BaSr<sub>4</sub>Ca in P4/mmm
functional: HSE06
calculated energy band gap: 0.00 eV

Rh2In3 in P-3m1, (0001) surface, 10.9 Å film
functional: r2SCAN+SOC
work function Φ: 4.41 eV

NaLi2AsO4 in Pmn21, P substituting for O (site 2 of 3), 1 in 16
functional: r2SCAN+D3(BJ)
net magnetic moment of the simulation cell (spin only): 1 Bohr magnetons
largest on-site spin moment: 0.414 Bohr magnetons

VO2 in I4/m, (100) surface, 10.0 Å film
functional: HSE03
IP: 6.81 eV

ScHf3C2S2 in P3m1, (11-20) surface, 5.0 Å film
functional: GGA-PBEsol
D(E) averaged from about 0.2 eV below to about 0.2 eV above E<sub>F</sub>: 0.746 states/eV per atom

ordered SnTe<sub>0.25</sub>Se<sub>0.75</sub> in Pm-3m
functional: r²SCAN
density: 6.118 g cm⁻³
mean distance to the closest neighbouring atom: 3.054 Å
lattice parameter along the a axis: 6.107 Å
average nearest-neighbor distance around Te (CN = 6): 3.054 Å
average nearest-neighbor distance around Se (CN = 6): 3.054 Å

SrMnNiGe<sub>2</sub> in I-4m2, (100)-oriented surface, t<sub>film</sub> = 8.3 Å
functional: r²SCAN
γ<sub>surf</sub>: 1.19 J/m²

Y<sub>3</sub>PSb<sub>2</sub> in I4/mmm, (100)-oriented surface, t<sub>film</sub> = 10.5 Å
functional: GGA-PBEsol
γ<sub>surf</sub>: 1.20 J/m²

FeCoPt2 in I4/mmm, neutral Fe vacancy, 32-atom cell, from the pure elements
functional: r²SCAN
formation enthalpy: 2.19 eV

CaScSe<sub>2</sub> in P4/nmm, (100)-oriented surface, t<sub>film</sub> = 4.0 Å
functional: vdW-DF3-opt2
remark: doubtful: it includes the strain energy of another functional's geometry
γ<sub>surf</sub>: 0.90 J/m²

Sr<sub>2</sub>PbGe<sub>2</sub> in Cmmm, neutral oxygen in an interstitial position (O<sub>i</sub>), periodic cell with 30 atoms
functional: r²SCAN
D(E) averaged from about 0.4 eV below to about 0.4 eV above E<sub>F</sub>: 0.343 states/eV per atom

In<sub>5</sub>AlP<sub>5</sub>Sb in P3m1, neutral antisite phosphorus on the indium sublattice (P<sub>In</sub>) (site 1 of 5), relative to the pure elements, supercell of 48 atoms
functional: mBEEF
remark: doubtful: it includes the strain energy of another functional's geometry
formation enthalpy: 2.71 eV

Cd<sub>4</sub>Zn<sub>2</sub>S<sub>5</sub>Se in P3m1, antimony-on-cadmium substitution (Sb<sub>Cd</sub>) (site 1 of 4), substituted fraction x = 1/12
functional: HSE06
remark: doubtful
net magnetic moment of the simulation cell (spin only): 1 Bohr magnetons

Ag3AsO4 in P-43n, Na substituting for As, 1 in 4
functional: r2SCAN+SOC
substitutional energy: 5.18 eV

MnCuGa in P63/mmc, (11-20) surface, 8.2 Å film
functional: HSE06
magnetic moment per atom: 1.37 Bohr magnetons per atom

In<sub>2</sub>GaBP<sub>4</sub> in Pmm2
functional: r2SCANh
remark: doubtful: it includes the strain energy of another functional's geometry
formation energy referenced to the Pmm2 phases of Ga<sub>3</sub>BP<sub>4</sub> and In<sub>3</sub>BP<sub>4</sub>: 37.51 meV/atom

Ba<sub>2</sub>GeAs<sub>2</sub> in P2<sub>1</sub>/c
functional: r²SCAN
lattice parameter along the a axis: 8.805 Å
unit-cell parameter b: 9.760 Å
cell length c: 7.714 Å
measured: a = 8.757 Å (on the paper's own axes)

Pd<sub>2</sub>AgSn<sub>4</sub> in C2/m
functional: r²SCAN
D(E) averaged from about 0.4 eV below to about 0.4 eV above E<sub>F</sub>: 0.357 states/eV per atom

ordered Hf<sub>0.5</sub>Ti<sub>1.5</sub>Cu in P4mm, neutral antisite hafnium on the copper sublattice (Hf<sub>Cu</sub>) (13-fold site), relative to the pure elements, supercell of 24 atoms
functional: GGA-PBEsol
formation enthalpy: 1.82 eV

Y<sub>3</sub>AlN in Cmcm, (110)-oriented surface, t<sub>film</sub> = 6.8 Å
functional: LDA
D(E) averaged from about 0.4 eV below to about 0.4 eV above E<sub>F</sub>: 0.884 states/eV per atom

TiMoReS6, neutral S vacancy (next to 2 Mo and 1 Ti) in a sheet, 27-atom cell
functional: HSE06
work function Φ: 5.49 eV

Na<sub>3</sub>Ba<sub>3</sub>SbBi<sub>2</sub> in P31m, neutral oxygen in an interstitial position (O<sub>i</sub>), relative to the pure elements, supercell of 27 atoms
functional: revTPSS
remark: doubtful: it includes the strain energy of another functional's geometry
formation enthalpy: -2.43 eV

Rh2AsSb in P21/c, (001) surface, 11.5 Å film
functional: r²SCAN
D(E) averaged from about 0.2 eV below to about 0.2 eV above E<sub>F</sub>: 0.636 states/eV per atom

BiTeS<sub>2</sub>O in P4/nmm
functional: GGA-PBEsol
remark: without LO-TO splitting
highest Γ-point phonon frequency: 455 cm⁻¹